## chalcopyrite CuGaS2, (110) surface
r2SCAN+rVV10 results
ionization energy: 5.52 eV

## AgAl3As2Se2 (P-4m2)
HSE06+D3 results
volume per atom: 22.9 Å³/atom

## tetragonal Mn2Sb (P4/nmm)
r2SCAN results
volume per atom: 18.9 Å³/atom
measured: volume 18.17 Å³/atom (diffraction)

## LiAuS (Fddd)
r2SCAN+rVV10 results
energy cost of the most favourable interchange of two atoms of different species: 0.91 eV

## HfVGe (I4/mmm)
PBEsol results
formation energy: -0.67 eV atom⁻¹

## LaPO (Cmcm), (061) surface
r2SCAN results
remark: perhaps lowered by a distortion
surface energy σ: 0.82 J/m2

## RbYMnWO6 (P21)
r2SCAN+U results
bulk modulus: 70 GPa

## InCrO3 (R3c)
r2SCAN results
max. atomic moment: 2.42 μ_B
μ_0M_s: 0.00 T
energy change from FM to the most stable non-FM ordering: -1 meV per magnetic atom
measured: InCrO3 (Pnma): ordered moment 2.5 μB (for Cr, 1.5 K, neutron powder diffraction)